First-principles data

Crystal, Space group, Case, Functional, Remark, Result, measured
LaAg3Se3, R-3, -, HSE06+SOC, -, intrinsic carrier concentration ni at T = 900 K 6.5e+14 per cm³, -
thallium indium sulfide, R-3m, -, r2SCAN, -, volume 24.2 Å3/atom, volume = 23.39 Å³/atom (diffraction)
disilver chromate, Fd-3m, hole carriers, r²SCAN+SOC, "The undoped crystal's own electrons and holes change the coefficient by 10 μV/K or more up to 10¹⁸ per cm³ at 900 K, and the second set's often at heavier doping and lower temperature too. Those values hang on the gap, and on giving electrons and holes the same relaxation time. r2SCAN usually makes a gap too narrow. HSE06 gives these bands a gap of 2.42 eV", Seebeck coefficient α for a doping density of 1e+18/cm³ at 600 K 750 uV/K; Seebeck coefficient α for a doping density of 1e+19/cm³ at 600 K 552 uV/K; Seebeck coefficient α for a doping density of 1e+20/cm³ at 600 K 358 uV/K; Seebeck coefficient α for a doping density of 1e+21/cm³ at 600 K 186 uV/K, -
Hf3Pt4Bi2Sb2, I-42m, -, HSE06+SOC, -, "Sa (undoped, 600 K) -187 uV/K; Sa (undoped, 900 K) -143 uV/K; intrinsic c-axis thermopower at 600 K -54 uV/K; intrinsic c-axis thermopower at 900 K 26 uV/K", -